DFT results

ordered AlP0.375As0.625 in Amm2 was studied in DFT (LDA) (remark: doubtful), where its average electron effective mass equals 0.34 m₀.
In experiments on GaMnCo2 (Fm-3m), a = 5.77 Å (L21, 298 K). Within DFT-PBEsol, Heusler GaMnCo2 is found to have a cell parameter a of 5.633 Å, a calculated density of 9.011 g/cm^3, an average distance from each atom to its closest neighbor of 2.439 Å, a shortest Co–neighbor distance in the first coordination shell of 2.439 Å and a longest Co bond length in the first coordination shell of 2.439 Å.
ordered HfSn0.5Si0.25Ge0.25O4 in P-4m2 (uniaxial [100] strain of -3%) was studied in PET-OMAD-S (machine-learned potential) (remark: doubtful: the cells may differ in a second way, such as a distortion that only some of them made, so their differences needn't come from the stated change), where its strain energy per atom equals 7.650 meV/atom and its uniaxial tensile stress (negative in compression) equals -7.978 GPa.
Within rev-vdW-DF2, SbBN2 in Pmma is found to have a calculated density of 5.224 g/cm^3, an average distance from each atom to its closest neighbor of 1.617 Å, a cell parameter a of 6.159 Å, a cell length b of 2.825 Å, a c lattice constant of 5.868 Å and an average Sb-site bond length (3 nearest neighbors) of 2.146 Å.
Experiment gives unstrained Ni3Fe (Cu3Au type, Pm-3m) an ordered moment of 2.97 μB (for Fe, ordered, neutron diffraction). Within DFT-PBE, awaruite (Ni3Fe) (uniaxial [111] strain of +1.5%) is found to have a density of states N(E) averaged over approximately E_F ± 0.2 eV of 0.769 states/eV per atom, an average v_F of 3.108 10⁵ m/s, a spin polarization near the Fermi level of -60.95 %, a max. atomic spin moment m_s of 2.908 μ_B, a strain energy per atom of 2.239 meV/atom and a uniaxial tensile stress (negative in compression) of 4.485 GPa.
In the lab, C (P63/mmc) shows a volume of 5.66 Å³/atom (diffraction). Within revPBE, lonsdaleite (C) in P63/mmc is found to have a volume per atom of 5.8 Å³ per atom.
In experiments on ZrN (Fm-3m), the formation enthalpy is -87 kcal/mol (298 K). Within BLYP, rock-salt ZrN in Fm-3m is found to have a formation enthalpy of -1.70 eV per atom.
ordered W0.5Mo0.5SSe in P3m1 was studied in PBE+D3(BJ), where its volume per atom equals 18.5 Å³ per atom.
Li4WO4 in I4/m was studied in BLYP (remark: doubtful: it includes the strain energy of another functional's geometry), where its formation enthalpy equals -2.13 eV per atom.
WNb2CN2 in C2 was studied in DFT-PBEsol, where its calculated density equals 10.74 g/cm^3, its average distance from each atom to its closest neighbor equals 2.200 Å, its cell parameter a equals 6.409 Å, its cell length b equals 5.067 Å, its c lattice constant equals 4.080 Å and its β angle of the conventional unit cell equals 107.0 degrees.
Within PW91+SOC, ZrGe5N8 in R-3m is found to have a theoretical E_gap of 1.01 eV.
Sn2NiCu5 in Pmm2 (uniaxial [010] strain of +1.6%) was studied in DFT (LDA), where its density of states N(E) averaged over approximately E_F ± 0.2 eV equals 0.357 states/eV per atom.